First-principles data

Q: What does DFT-PBE give for a neutral Sn vacancy (site 2 of 3) in Sn3Si5Ge8 (P1) (32-atom cell)?
A: The net spin magnetisation per cell is 0.096 Bohr magnetons and the largest local spin magnetic moment μ_spin is 0.009 Bohr magnetons.

Q: What does DFT (LDA) give for a neutral interstitial copper atom in SiGe₅N₈ (Pm) (28-atom cell, μ_i = μ_i(pure element)) (remark: doubtful: it includes the strain energy of another functional's geometry)?
A: The E_f is 3.22 eV.

Q: What does DFT-PBEsol give for Hg₄Se₃S (P4̄3m)?
A: The volume is 28.0 Å^3/atom.

Task: estimate the r²SCAN+SOC result for a VW₂Si₆(010) slab (C2/m) (film thickness 6.7 Å).
Answer: calculated electronic band gap 0.00 eV

Task: estimate the DFT-PBE result for Rb₂KScH₆ (Fm3̄m).
Answer: volume 19.3 Å^3/atom

Task: estimate the DFT (r2SCAN) result for a neutral bismuth-site vacancy in Bi₂Al₄O₉ (Pbam) (30-atom supercell).
Answer: calculated maximum gap around the Fermi energy 3.363 eV and calculated energy gap between occupied and unoccupied states 0.000 eV

Task: estimate the optB88-vdW result for Ag₂Cd (Immm).
Answer: density of states N(E) averaged over approximately E_F ± 0.2 eV 0.293 states/eV per atom

Q: What does MACE-MPA-0 (machine-learned potential) give for B2 IrAl?
A: The volume is 13.6 Å^3/atom.

Q: What does DFT-PBE give for a WC-type tantalum nitride(112̄0) slab (film thickness 5.8 Å)?
A: The electron work function is 4.43 eV.
As measured, TaN (phase not stated) has a work function of 4.3 eV (film, approximate, gate metal).

Q: What does PET-OMat-S (machine-learned potential) give for ScInN₂ (P3m1)?
A: The B_0 is 128 GPa.

Task: estimate the DFT (LDA) result for an aluminum atom occupying a titanium lattice site in TiSnSe₄ (P3̄m1) (+1% biaxial strain in the (0001) plane, 1/4 doping) (remark: doubtful: it includes the strain energy of another functional's geometry).
Answer: ΔE_sub 1.48 eV

Q: What does hybrid DFT (HSE06) give for the (110) surface of ScAlN2 (P4/mmm) (4.3 Å film)?
A: The calculated lowest direct band-gap energy E_dir is 2.042 eV.

Q: What does PBE+D3(BJ) give for a freestanding sheet of 3R-molybdenum diselenide (4 ML)?
A: The cleavage energy is 0.57 J/m².

Q: What does rev-vdW-DF2 give for a zinc blende tantalum carbide(110) slab (film thickness 5.1 Å)?
A: The electron work function is 4.28 eV.
In the lab, TaC (Fm-3m) shows a work function of 3.7 eV (in vacuum, approximate).

Task: estimate the PBE+D3(BJ) result for a freestanding sheet of WSSe (Imm2) (thickness 1 layer).
Answer: cleavage energy 0.56 J/m²

Q: What does DFT (LDA) give for a cubic aluminum arsenide(110) slab (film thickness 8.0 Å)?
A: The γ_surf is 0.89 J/m².

Task: estimate the HSE06@PBE result for thortveitite-type indium disilicate.
Answer: calculated maximum gap around the Fermi energy 4.469 eV and calculated energy gap between occupied and unoccupied states 4.469 eV

Task: estimate the PBE+D3 result for SiGeAs2O (P21).
Answer: ΔH_f -0.52 eV/atom

Task: estimate the DFT-PBE result for a silicon atom occupying an aluminum lattice site (10-fold site) in PtCuAl₄ (R3̄m) (sublattice concentration 1/16) (remark: doubtful: it includes the strain energy of another functional's geometry).
Answer: ΔE_sub 0.39 eV

Q: What does PET-OMat-S (machine-learned potential) give for a neutral nickel-on-silicon antisite defect in CaF2-type nickel disilicide (Ni-rich limit, 24-atom supercell)?
A: The E_f is -0.90 eV.

Task: estimate the PET-OMAD-S (machine-learned potential) result for As substituting for P in NbP (I41md) (under -2% of biaxial strain in the (001) plane, 1 in 18).
Answer: ΔE_sub 0.84 eV

Task: estimate the MACE-MPA-0 (machine-learned potential) result for zinc-blende InAs (F-43m).
Answer: volume 29.7 Å^3/atom
As measured, it has a volume of 27.79 Å³/atom (diffraction).

Q: What does PET-OMat-S (machine-learned potential) give for the (11-20) surface of Si3Ge2Sn (P3m1) (8.1 Å film, hydrogen-capped)?
A: The E_surf with the bulk solid and H₂ molecules as reference states is 0.125 J/m².

Task: estimate the SevenNet-l3i5 (machine-learned potential) result for the (111) surface of Rh (Fm-3m) (6.6 Å film).
Answer: γ_surf 1.81 J/m²